PBEsol predicts that ordered HgBr0.5I0.5 (I4mm) (remark: without LO-TO splitting) has an ω_max(Γ) of 195 cm⁻¹.

PBE gives a sheet of ordered WTe0.5Se1.5 (remark: without LO-TO splitting) an ω_max(Γ) of 287 cm⁻¹.

PBEsol predicts that marcasite-type OsP2 (Pnnm) (-2% [100] uniaxial strain) (remark: without LO-TO splitting) has an ω_max(Γ) of 542 cm⁻¹.

RPBE gives NaCl-type CHf ((001) plane strained biaxially by -2.4%) (remark: without LO-TO splitting) an ω_max(Γ) of 495 cm⁻¹.

PET-OMat-S (machine-learned potential) gives a sheet of ordered AlSe0.5S0.5 (remark: without LO-TO splitting) an ω_max(Γ) of 457 cm⁻¹.

PBEsol gives Al5As6In (P31m) (remark: without LO-TO splitting) an ω_max(Γ) of 357 cm⁻¹.

Measurements on WSSe (Janus 2H-type monolayer, P3m1) find a highest zone-centre phonon of 423 cm⁻¹ (monolayer, 10 K, Raman). PBE+D3(BJ) gives WSSe (P-3m1) (+3% biaxial strain in the (0001) plane) (remark: without LO-TO splitting) an ω_max(Γ) of 408 cm⁻¹.

Experimentally, unstrained GeTe (rhombohedral ferroelectric, R3m) has a highest zone-centre phonon of 127 cm⁻¹ (Raman scattering). PET-OMAD-S (machine-learned potential) gives α-GeTe (R3m) (-2.4% biaxial strain in the (10-10) plane) (remark: without LO-TO splitting) an ω_max(Γ) of 113 cm⁻¹.

SevenNet-0+D3(BJ) (machine-learned potential) gives Cs2CdTe2O6 (R-3m) (remark: without LO-TO splitting) an ω_max(Γ) of 733 cm⁻¹.

PET-OMAD-S+D3(BJ) (machine-learned potential) predicts that SSb2SeTe (R3m) (remark: without LO-TO splitting) has an ω_max(Γ) of 236 cm⁻¹.

PBE gives InLiTe2 (P3m1) (remark: without LO-TO splitting) an ω_max(Γ) of 352 cm⁻¹.

PET-OMat-S (machine-learned potential) gives Cl6Rb2Ta (Fm-3m) (remark: without LO-TO splitting) an ω_max(Γ) of 326 cm⁻¹.

PET-OMat-S (machine-learned potential) predicts that Ca2CoFeO6 (Fm-3m) (remark: without LO-TO splitting) has an ω_max(Γ) of 580 cm⁻¹.

EAM (force field) predicts that Al3CoCu2 (P4/mmm) (remark: doubtful: it relaxed to a cell whose proportions differ from the given one's by over 8%; without LO-TO splitting) has an ω_max(Γ) of 286 cm⁻¹.

PBE+U gives La2O6PbTi (R-3) (remark: without LO-TO splitting) an ω_max(Γ) of 619 cm⁻¹.

MACE-MPA-0 (machine-learned potential) predicts that Ge3S2Se (P-3m1) (remark: without LO-TO splitting) has an ω_max(Γ) of 235 cm⁻¹.

PET-OMat-S (machine-learned potential) gives Al3As3Ga2N2 (Cm) (remark: without LO-TO splitting) an ω_max(Γ) of 652 cm⁻¹.

PET-MAD-S 1.6 (machine-learned potential) gives AsBe2K2Sb (P-6m2) (remark: without LO-TO splitting) an ω_max(Γ) of 563 cm⁻¹.

PBEsol predicts that chalcopyrite ZnSiAs2 (I-42d) (-1% biaxial strain in the (100) plane) (remark: without LO-TO splitting) has an ω_max(Γ) of 398 cm⁻¹.

MACE-MPA-0 (machine-learned potential) gives AgAsSr (P6_3/mmc) (-1.2% [1-100] uniaxial strain) (remark: without LO-TO splitting) an ω_max(Γ) of 172 cm⁻¹.

PBE gives BInPSb (R3m) (remark: without LO-TO splitting) an ω_max(Γ) of 665 cm⁻¹.

revTPSS predicts that PbSSnTe (P4/mmm) (remark: without LO-TO splitting) has an ω_max(Γ) of 105 cm⁻¹.

PBE predicts that a sheet of NbS4W (remark: without LO-TO splitting) has an ω_max(Γ) of 390 cm⁻¹.

MACE-MPA-0 (machine-learned potential) gives In3NPSb (Imm2) (remark: without LO-TO splitting) an ω_max(Γ) of 383 cm⁻¹.

r2SCAN predicts that Pb3Se3SnTe (Cm) (remark: without LO-TO splitting) has an ω_max(Γ) of 125 cm⁻¹.

In experiments on PbTiO3 (tetragonal perovskite, P4mm), the highest zone-centre phonon is 626.8 cm⁻¹ (ceramic, 300 K, unpolarised Raman). PBEsol predicts that cubic PbTiO3 (Pm-3m) (started as Pm-3m) (remark: without LO-TO splitting) has an ω_max(Γ) of 487 cm⁻¹.

SevenNet-0 (machine-learned potential) predicts that Hf6TiC7 (R-3m) (remark: without LO-TO splitting) has an ω_max(Γ) of 675 cm⁻¹.

PET-MAD-S 1.6 (machine-learned potential) gives Al2As3Ga (I-4m2) (-1% [001] uniaxial strain) (remark: without LO-TO splitting) an ω_max(Γ) of 387 cm⁻¹.

PET-OMat-S (machine-learned potential) gives Te8WZr (P422) (remark: without LO-TO splitting) an ω_max(Γ) of 200 cm⁻¹.

PET-OMAD-S (machine-learned potential) gives ordered Si0.5Ge0.25Sn0.25 (P3m1) (remark: without LO-TO splitting) an ω_max(Γ) of 370 cm⁻¹.

PBEsol predicts that AuCsTe (Pmma) (-3.6% equibiaxial strain in (001), other strain components zero) (remark: without LO-TO splitting) has an ω_max(Γ) of 206 cm⁻¹.

MACE-MPA-0 (machine-learned potential) gives AgTi (Pm-3m) (remark: without LO-TO splitting) an ω_max(Γ) of 167 cm⁻¹.